Calculated properties

* InGa$_4$AlP$_6$ (indium gallium aluminum phosphide) (space group P3m1), point defect Fe$_\text{Ga}$ (site 1 of 4), 1 in 12: TASK net spin magnetization integrated over the cell 5 μ_B, largest atomic spin magnetic moment 3.662 μ_B
* ReSTe (001) (space group F$\bar{4}$3m), 15.3 Å film: PET-OMAD-S (machine-learned potential) surface energy per unit area 0.55 J m⁻²
* InGaNAs (11$\bar{2}$0) (space group P3m1), 3.7 Å film: LDA theoretical band gap 1.38 eV
* ScIn$_2$AlO$_6$ (scandium indium aluminum oxide) (space group Cm): MACE-MPA-0 (machine-learned potential) ΔE$_f$ -2.45 eV/atom
* strontium hydride bromide (SrHBr) (space group P4/nmm): PBE volume per atom 22.3 Å³/atom; vs lab value: volume = 21.99 Å³/atom (diffraction)
* ScBi$_2$AlO$_6$ (scandium bismuth aluminum oxide) (space group R$\bar{3}$): PBEsol unit cell dimension a 5.620 Å, unit-cell edge length c 13.24 Å
* rock-salt calcium telluride (001), 12.6 Å film: PW91 theoretical band gap 1.67 eV; vs lab value: bulk CaTe (Fm-3m): optical gap = 4.1 eV
* hexagonal close-packed yttrium, point defect La$_\text{Y}$, 1 in 36: PBEsol density of states N(E) averaged over approximately E$_F$ ± 0.4 eV 1.644 states/eV per atom
* ordered Ta$_{0.5}$Nb$_{0.5}$C (11$\bar{2}$0) (space group P$\bar{6}$m2), 9.2 Å film: PBEsol (remark: doubtful: it includes the strain energy of another functional's geometry) surface energy per unit area 2.68 J m⁻²
* In6Te2SSe3, sheet: PBE (remark: doubtful) ionization energy 5.67 eV
* rock-salt cadmium sulphide (space group Fm$\bar{3}$m), point defect Mn$_\text{Cd}$, 1 in 16: PBEsol (remark: doubtful: the moment doesn't fit the electron count, so bands are partly filled on this k-mesh) net spin magnetization integrated over the cell 4.779 μ_B, largest atomic spin magnetic moment 4.170 μ_B
* rutile SnO2 (space group P42/mnm), (100) surface, 12.1 Å film: r2SCAN (remark: doubtful: it includes the strain energy of another functional's geometry) surface energy per unit area 1.47 J m⁻²
* ordered PbHf$_{0.5}$Ti$_{0.5}$O$_3$ (space group I4/m): LDA (remark: doubtful) m$_e$* 0.81 m₀
* ScGe2SbTe5 (space group P3m1), Bi substituting for Sc, 1 in 4: rev-vdW-DF2 (remark: doubtful) unit-cell edge length c 17.13 Å
* ZrSnGeSi$_3$N$_8$ (space group R3m), neutral point defect V$_\text{N}$ (next to 1 Ge, 2 Si and 1 Zr), 28-atom cell: r2SCAN average outward displacement of the defect's nearest neighbors 0.002 Å, maximum change in position of a host atom 0.378 Å
* TiSiC$_2$ (space group P6$_3$mc): PBEsol ΔE$_f$ -0.09 eV/atom
* chromium silicon telluride (CrSiTe$_3$) (space group R$\bar{3}$), 2D sheet, 3 layers: PBE magnetization M 0.60 μB per atom
* SbAsNb₂O₈ (space group #6): PBE+D3(BJ) ΔE$_f$ -2.01 eV/atom
* MoSi$_3$C$_4$ (space group Cm), neutral point defect Si$_\text{C}$ (site 8 of 8), 32-atom cell: PBE average outward displacement of the defect's nearest neighbors 0.248 Å, maximum change in position of a host atom 0.365 Å
* intermetallic AgCu$_4$Al$_5$ (010) (space group Cm), 6.1 Å film: PBEsol surface energy per unit area 1.36 J m⁻²
* GaAl$_2$BN$_4$ (space group Fmm2): PBE theoretical largest energy gap near the Fermi level 2.863 eV, theoretical ε(lowest unoccupied) − ε(highest occupied) 2.863 eV
* HfThSi2O8 (space group I-4m2), (100) surface, 10.3 Å film: HSE06 theoretical direct gap E$_g$,dir 5.970 eV
* intermetallic MgLaGa (space group P31m): LDA density of states N(E) averaged over approximately E$_F$ ± 0.4 eV 0.541 states/eV per atom
* TiGeSi (010) (space group P2$_1$/c), 7.3 Å film: PBEsol vacuum work function 3.99 eV
* molybdenum (Mo) (space group Im$\bar{3}$m), (110) slab, 4.4 Å film: PET-OMat-S (machine-learned potential) surface energy per unit area 2.65 J m⁻²; vs lab value: Mo (bcc, Im-3m): mean surface energy = 2.2 J/m²
* titanium monosilicide (TiSi) (space group Cmmm), neutral point defect H$_\text{i}$, 32-atom cell: RPBE density of states N(E) averaged over approximately E$_F$ ± 0.4 eV 0.584 states/eV per atom
* lanthanum yttrium oxide (LaYO$_3$) (space group P2/m), neutral point defect V$_\text{La}$, 30-atom cell: PBEsol net spin magnetization integrated over the cell 1 μ_B, largest atomic spin magnetic moment 0.175 μ_B
* LiCaP (space group P-62m), (10-10) surface, 12.0 Å film: LDA ionization energy 3.09 eV
* ordered Lu$_3$Al$_{0.5}$Ga$_{0.5}$O$_6$ (space group R$\bar{3}$): r2SCAN K$_0$ 176 GPa
* Na3As-type sodium antimonide (0001), 14.2 Å film: RPBE conduction band minimum below the vacuum level 2.09 eV; vs lab value: Na3Sb (hexagonal, P63/mmc): electron affinity = 2.5 eV (n-type)
* magnesium orthosilicate (Mg$_2$SiO$_4$) (space group I4$_1$/amd), point defect Al$_\text{Si}$, 1 in 4: PBEsol net spin magnetization integrated over the cell 0.999 μ_B, largest atomic spin magnetic moment 0.120 μ_B
* TiMo$_3$C$_2$N$_2$ (space group P3m1): r2SCAN density of states N(E) averaged over approximately E$_F$ ± 0.4 eV 0.324 states/eV per atom, spin polarization ratio near the Fermi energy -7.14 %, largest atomic spin magnetic moment 0.407 μ_B